First-principles data

1. GeZrO₄ [#11], +2% uniaxial strain along [010], other dimensions held: HSE06@PBE computed E_gap 5.52 eV
2. GaGe2SbTe5 [P3m1]: DFT-r2SCAN computed E_gap 0.00 eV
3. zinc-blende AlAs, +1% biaxial strain in the (111) plane: GLLB-SC computed E_gap 2.51 eV [lab value: unstrained AlAs (zinc blende, F-43m): band gap 2.1 eV (photoresponse of surface barrier contact)]
4. stannite-type SnMnCu₂S₄, +1.5% biaxial strain in the (001) plane: DFT-PBEsol computed E_gap 0.00 eV [lab value: unstrained SnMnCu2S4 (stannite, I-42m): band gap 1.59 eV (direct)]